Simulation summary

Sc2In3Ga3N8 (Cm), neutral N vacancy (site 8 of 8), 32-atom cell, from the pure elements; DFT (r2SCAN); defect formation energy 2.82 eV
Cd5SSe4 (I-4m2), (100) surface, 6.4 Å film; DFT (r2SCAN); ionization energy 5.88 eV
V3SiC (Cmcm), (110) surface, 8.6 Å film; hybrid DFT (HSE06) (remark: doubtful: it includes the strain energy of another functional's geometry); surface energy 3.13 J/m2
ZrNi$_{2}$Si$_{2}$(100) surface (I4/mmm), 11.2 Å thin film; hybrid DFT (HSE06); calculated band gap 0.00 eV
Ti$_{2}$CSi (P6$_{3}$/mmc); r2SCAN+D3(BJ)-ATM; density of states within about 0.4 eV of the Fermi level 0.362 states/eV per atom
ordered ZnSiP$_{0.5}$Sb$_{1.5}$ (C2); hybrid DFT (HSE06) (remark: doubtful); mean electron mass 0.19 m_e
RuZnCd$_{5}$ (Immm); hybrid DFT (HSE06); density of states within about 0.4 eV of the Fermi level 0.341 states/eV per atom
Na$_{4}$FeO$_{3}$ (Cc), neutral Fe interstitial, 48 atoms/cell; TM; largest spin moment on one atom 3.321 μB
BaIr$_{2}$As$_{2}$(100) surface (I4/mmm), 4.0 Å thin film; DFT (PBEsol); calculated band gap 0.00 eV
Ru2Co8In5Ga (I4/mmm); DFT (PBEsol); volume 13.6 Å³/atom
Hf3IrAu2Al3 (P-62m), (10-10) surface, 5.8 Å film; DFT (LDA); density of states within about 0.2 eV of the Fermi level 0.817 states/eV per atom
RbCdInCl$_{6}$ (P312), neutral H in an interstitial position, vs. pure elements, 27 atoms/cell; AM05 (remark: doubtful: it includes the strain energy of another functional's geometry); defect formation energy 1.52 eV
Zr$_{3}$Ag (Pm-3n), Pd dopant on an Ag site, 25% Pd doping; DFT (r2SCAN); density of states within about 0.4 eV of the Fermi level 1.092 states/eV per atom
NiFe2Se4, (001) film, about 10 Å thick, with Te for the outermost Se; DFT (r2SCAN) (remark: doubtful); work function 4.73 eV
ordered Hf$_{0.5}$Zr$_{0.5}$SnSe$_{4}$ (P3m1); DD-r2SCANH; calculated widest gap near the Fermi level 1.254 eV; calculated gap between filled and empty levels 1.254 eV
YGaGe (P3m1); r2SCAN+D3(BJ)-ATM; volume 20.7 Å³/atom
TiMoC (I4$_{1}$md); DFT (r2SCAN); density of states within about 0.4 eV of the Fermi level 0.613 states/eV per atom
Y$_{2}$Ag (P-62m); rMS-RPBEl; density of states within about 0.4 eV of the Fermi level 0.874 states/eV per atom
CaCdPH (P6$_{3}$mc); DFT (r2SCAN); calculated band gap 1.47 eV
SrYCuS$_{3}$(010) surface (P2$_{1}$/m), 3.9 Å thin film; HISS (remark: doubtful: it includes the strain energy of another functional's geometry); surface energy 0.67 J/m2
Sr$_{2}$CdTeO$_{6}$(010) surface (C2/m), 5.7 Å thin film; hybrid DFT (HSE06); mean distance to the nearest neighbour 2.054 Å; distance between the film's outermost nuclei 4.905 Å; shortest distance between two atoms 1.848 Å
AgGaAl$_{5}$ (P4/mmm), neutral Ga vacancy defect, vs. pure elements, 28 atoms/cell; LAK (remark: doubtful: it includes the strain energy of another functional's geometry); defect formation energy 0.79 eV
Mg$_{2}$AgGaSe$_{3}$S (Cm); SevenNet-l3i5 (machine-learned potential); transverse speed of sound in a polycrystal 1.996 km/s; elastic Debye temperature 227.2 K
NbCrN (P4/nmm), Cu dopant on a Cr site, substituted fraction x = 1/8; PBEsol+DMFT; largest lasting moment of a d shell in the paramagnet 0.299 μB; largest instantaneous moment of a d shell 1.991 μB
Ti$_{3}$Si (Pm-3n), Nb dopant on a Ti site, substituted fraction x = 1/24; DFT (PBEsol); density of states within about 0.4 eV of the Fermi level 1.386 states/eV per atom
ZrIBr2 (Cmcm), neutral He interstitial, 32-atom cell; r2SCAN+D3(BJ) (remark: doubtful: the cells may differ in a second way, such as a distortion that only some of them made, so their differences needn't come from the stated change); density of states within about 0.4 eV of the Fermi level 0.505 states/eV per atom
Be$_{3}$ZnCd$_{2}$Se$_{3}$Te$_{3}$(10-10) surface (P31m), 12.2 Å thin film; PET-MAD-S 1.6+D3(BJ) (machine-learned potential); surface energy 0.46 J/m2
Cs$_{2}$Ag$_{2}$TiS$_{4}$ (P4$_{2}$/mcm); DFT (r2SCAN); lattice constant a 6.058 Å; lattice constant c 13.80 Å; vs experiment: a = 6.024, c = 13.566 Å (153 K, diffraction)
Ta$_{8}$CaPd$_{7}$ (Amm2), far configuration; DFT (r2SCAN); shortest distance between the two Ca atoms 4.660 Å
Ni$_{5}$Sn (R32), neutral Ni vacancy defect (next to 10 Ni and 2 Sn), 24 atoms/cell; HSE12 (remark: doubtful: the cells may be in different spin or electronic states, so their differences needn't come from the stated change); density of states within about 0.4 eV of the Fermi level 0.224 states/eV per atom; spin polarisation near the Fermi level -14.54 %; net spin moment of the cell 14.06 μB; largest spin moment on one atom 0.950 μB
W2B (I4/mcm), (101) surface, 5.4 Å film; DFT (PBEsol); work function 4.37 eV
Ag$_{2}$TlAsS$_{4}$(100) surface (I222), 10.0 Å thin film; HISS (remark: doubtful: the cells may differ in a second way, such as a distortion that only some of them made, so their differences needn't come from the stated change); ionization energy 6.19 eV